β-NiS was studied in MS2 (remark: in its own antiferromagnetic order), where its magnetic moment equals 0.00 μ_B/atom.
Within vdW-DF-cx, huntite-type GdFe₃(BO₃)₄ is found to have a V/N of 10.0 Å3/atom. Experimentally, GdFe3(BO3)4 (R32) has a volume of 9.87 Å³/atom (297 K, diffraction).
magnesite (MgCO₃) was studied in revTPSS, where its shear modulus of a randomly oriented polycrystal equals 67.6 GPa, its tensile modulus (isotropic) equals 168 GPa, its Poisson coefficient ν in the isotropic approximation equals 0.245, its elastic modulus C11 equals 254 GPa, its elastic modulus C12 equals 72.2 GPa and its elastic modulus C13 equals 56.6 GPa. Experiment gives MgCO3 (R-3c) a shear modulus of 68 GPa (magnesite), a Young's modulus of 169.7 GPa (magnesite), a Poisson's ratio of 0.247 (magnesite), a C11 of 259 GPa (magnesite, 298 K), a C12 of 75.6 GPa (magnesite) and a C13 of 58.8 GPa (ultrasonic).
pyrite-type MnSe₂ was studied in r2SCAN, where its theoretical energy band gap equals 0.76 eV.
BiCuOSe in P4/nmm, tetragonal (on the r2SCAN structure) was studied in mBJ, where its theoretical energy band gap equals 0.79 eV. As measured, it has a band gap of 0.84 eV (tetragonal ZrSiCuAs-type, powder, UV-Vis-NIR diffuse reflectance).
monoclinic LaPO₄ was studied in r²SCANh, where its theoretical energy band gap equals 6.86 eV. In experiments on LaPO4 (P21/c), the optical gap is 8.0 eV (host exciton creation energy near 10 K).
wolframite InTaO₄ was studied in rev-vdW-DF2, where its shear modulus of a randomly oriented polycrystal equals 70.1 GPa, its tensile modulus (isotropic) equals 185 GPa, its Poisson coefficient ν in the isotropic approximation equals 0.323, its elastic modulus C11 equals 248 GPa, its elastic modulus C12 equals 146 GPa and its elastic modulus C13 equals 143 GPa.
Within r²SCAN, harmonic, ZrSiS in P4/nmm, tetragonal (remark: the same as without the splitting, since it is a metal in r²SCAN) is found to have a highest zone-centre mode frequency (LO/TO splitting included) of 345 cm-1.